Computed values

When InBNP in P3m1 (under 12 GPa) is calculated with PBE+D3 (remark: without LO-TO splitting), the highest zone-center phonon frequency is 981 cm-1.
When Sr2ZrNbO6 in I4/m is calculated with AM05, the density of states within about 0.2 eV of the Fermi level is 0.226 states/eV per atom and the energy relative to the P4/mmm structure is -17.68 meV/atom.
When B2 RuAl in Pm-3m is calculated with revPBE, the elastic constant C44 is 124.5 GPa, the Poisson's ratio (Hill average) is 0.273, the longitudinal speed of sound in a polycrystal is 6.587 km/s, the transverse speed of sound in a polycrystal is 3.682 km/s and the elastic Debye temperature is 509.9 K. When it is measured, the Poisson's ratio is 0.28 (polycrystal, experimental column of Table 8).
We ran PBEsol+D3 on Al3P2As in P3m1 (remark: without LO-TO splitting) and found that its highest zone-center phonon frequency is 442 cm-1.
We ran HSE06@PBE on Zn2SSe in P-4m2 (+1.5% biaxial strain in the (110) plane) and found that its computed smallest direct gap is 2.375 eV.
We ran DFT-PBE on ZnGeN2 in R3m (-0.8% (0001) biaxial strain) (remark: without LO-TO splitting) and found that its highest zone-center phonon frequency is 728 cm-1. Measurements on unstrained ZnGeN2 (Pna21) find a highest zone-centre phonon of 785.9 cm⁻¹ (single crystal, polarized micro-Raman).
We ran DFT-PBEsol on InAlO3 in P63/mmc (uniaxial ε_[0001] = +1%, ε_⊥ = 0) and found that its energy relative to the unstrained cell is 0.901 meV/atom and its uniaxial stress, positive in tension is 3.098 GPa.
When Al4PAs3 in Pc is calculated with GFN1-xTB (tight binding), the shear modulus (Hill average) is 30.64 GPa, the Young's modulus (Hill average) is 79.96 GPa, the Poisson's ratio (Hill average) is 0.305, the Vickers hardness (empirical estimate) is 4.627 GPa, the longitudinal speed of sound in a polycrystal is 5.580 km/s and the transverse speed of sound in a polycrystal is 2.957 km/s.
We ran revTPSS on Na3TaS4 in I-43m and found that its volume is 22.8 Å³/atom.
We ran WC on SnGeTe2 in R3m (remark: doubtful) and found that its computed band gap is 0.45 eV.
When 2H-WSe2 is calculated with HSE06@PBE, the computed band gap is 1.26 eV. Measurements on it find a band gap of 1.23 eV.
When NiFe in Pm-3m (under 2.5 GPa) is calculated with DFT-PBE, the volume is 11.5 Å³/atom. In the lab, NiFe (P4/mmm) at ambient pressure shows a volume of 11.49 Å³/atom (diffraction).